Calculated properties

crystal & space group & system & method & remark & result & expt. \\
\hline
Ta2MoAlN2 & P2_1/m, No. 11 & - & PBEsol & - & density of states within about 0.4 eV of the Fermi level 0.373 states/eV per atom & - \\
AgBiF4 & I41md & (100) surface, 11.5 Å film & PET-MAD-S 1.6 (machine-learned potential) & - & surface energy 0.3 J/m2 & - \\
Mn5Co6Si & Immm & - & MACE-MPA-0 (machine-learned potential) & - & formation energy -0.2 eV/atom & - \\
Ge2As2Te5 & P-3m1, No. 164 & substitutional niobium on the arsenic site (Nb_As), 1 in 8 & HLE17 & - & net spin moment of the cell 2 μB; largest spin moment on one atom 1.663 μB & - \\
Mn2FeCo5B4 & Cm, No. 8 & neutral missing cobalt atom (v_Co) (site 2 of 5), 36-atom cell & r²SCAN & - & density of states within about 0.4 eV of the Fermi level 0.489 states/eV per atom; spin polarisation near the Fermi level -26.70 %; net spin moment of the cell 43.52 μB; largest spin moment on one atom 3.033 μB & - \\
Sr2Zn4AlGe3 & P-4m2, No. 115 & - & HSE06 & - & density of states within about 0.4 eV of the Fermi level 0.190 states/eV per atom & - \\
ordered Ga0.25Al0.75N & P2_1, No. 4 & - & HSE06 & - & calculated widest gap near the Fermi level 4.989 eV; calculated gap between filled and empty levels 4.989 eV & Ga0.25Al0.75N (alloy, wurtzite, P63mc): band gap = 5.25 eV (film, 300 K, deep-UV photoluminescence) \\
TiNbW2N4 & Amm2, No. 38 & neutral missing tungsten atom (v_W) (site 2 of 2), 24-atom cell & PBEsol & - & density of states within about 0.4 eV of the Fermi level 0.238 states/eV per atom & - \\
Co4PdNi (010) & Amm2, No. 38 & 7.6 Å film & PBEsol & - & work function 4.6 eV & - \\
ilmenite-type ZnGeO3 & R-3, No. 148 & substitutional silicon on the zinc site (Si_Zn), 1 in 8 & HSE06 & - & lattice constant a 4.950 Å; lattice constant c 14.38 Å; mean distance from the doped site to its 3 nearest neighbours 1.806 Å; change in volume per atom 2.904 % & - \\
MnZnGa2 & P4/mmm, No. 123 & substitutional iron on the manganese site (Fe_Mn), 1 in 8 & MACE-MPA-0 (machine-learned potential) & - & substitution energy 0.4 eV & - \\
In3GaSe2S2 & Cm, No. 8 & neutral missing indium atom (v_In) (next to 1 Ga, 1 S and 2 Se), 24-atom cell & TASK & - & net spin moment of the cell 1 μB; largest spin moment on one atom 0.170 μB & - \\
chalcopyrite AgGaSe2 & - & substitutional ruthenium on the gallium site (Ru_Ga), 1 in 10 & r²SCAN & - & substitution energy 2.8 eV & - \\
V15Co & Cmmm & Mn substituting for V (site 2 of 7), 3.33% Mn & r²SCAN & - & lattice constant a 5.904 Å; lattice constant b 8.447 Å; lattice constant c 8.255 Å; mean distance from the doped site to its 8 nearest neighbours 2.521 Å; change in volume per atom -0.811 % & - \\
TiSnPtS6 & Cm, No. 8 & - & HSEsol & - & calculated smallest direct gap 1.693 eV & - \\
CaY2O4 & Cmcm, No. 63 & substitutional strontium on the yttrium site (Sr_Y), 1 in 8 & HSE06 & - & calculated widest gap near the Fermi level 3.066 eV; calculated gap between filled and empty levels 1.765 eV; net spin moment of the cell 1 μB; largest spin moment on one atom 0.633 μB & - \\
LaZrCu (001) & Cmcm, No. 63 & 4.9 Å film & r2SCAN+D3(BJ) & - & surface energy 1.4 J/m2 & - \\
ZrTi2VN4 & F222, No. 22 & neutral missing titanium atom (Va_Ti) (site 2 of 2), 32-atom cell & vdW-DF & - & density of states within about 0.4 eV of the Fermi level 0.407 states/eV per atom; spin polarisation near the Fermi level 1.52 %; net spin moment of the cell 0.488 μB; largest spin moment on one atom 1.609 μB & - \\
Rb2HfCl6 & R-3 & (10-11) surface, 11.6 Å film & N12-SX & - & calculated band gap 5.7 eV & - \\
ordered Cd0.25Zn0.75O & P2_1, No. 4 & neutral missing cadmium atom (v_Cd), 32-atom cell, from the pure elements & PBEsol & - & formation energy 4.3 eV & - \\
LuSF (11-20) & R-3m, No. 166 & 3.9 Å film & HSE06 & - & calculated band gap 4.3 eV & - \\
Sc5PS4 & Immm & neutral S interstitial, 30-atom cell, from the pure elements & r²SCAN & - & formation energy 2.9 eV & - \\
Cd8MgSnS2Te4Se4 & P2/m, No. 10 & - & PBEsol & - & calculated band gap 0.0 eV & - \\
ordered Hf0.875Zr0.125N & P-1, No. 2 & substitutional carbon on the nitrogen site (C_N) (site 3 of 4), 1 in 16 & r²SCAN & - & substitution energy 1.0 eV & - \\
YRh2GaSi & P4/nmm, No. 129 & neutral native gallium interstitial (Ga_i), 30-atom cell & HISS & - & density of states within about 0.4 eV of the Fermi level 0.272 states/eV per atom & - \\
SrGa2S4 & I422, No. 97 & - & DD-r2SCANH & - & median energy of the optical transitions 8.148 eV & - \\
Heusler ScNi2Al (110) & - & 6.3 Å film & MACE-MPA-0 (machine-learned potential) & - & surface energy 1.4 J/m2 & - \\
RbKSc2As2O & I4mm & - & SevenNet-l3i5 (machine-learned potential) & - & lowest optical phonon at the zone centre (negative if imaginary) 67.80 cm⁻¹ & - \\
V5Cr (100) & Cmmm, No. 65 & 4.1 Å film & r2SCAN+rVV10 & - & surface energy 3.0 J/m2 & - \\
Pb2SnBr6 & R-3m, No. 166 & - & DD-r2SCANH & - & calculated widest gap near the Fermi level 3.518 eV; calculated gap between filled and empty levels 3.518 eV & - \\
La3Al4Ge2 (010) & C2/m, No. 12 & 4.3 Å film & HSE06 & - & work function 3.1 eV & - \\
In5AlP4Sb2 & P3m1, No. 156 & neutral aluminum-on-antimony antisite defect (Al_Sb) (site 2 of 2), 36-atom cell, from the pure elements & PBEsol & doubtful & formation energy 1.0 eV & - \\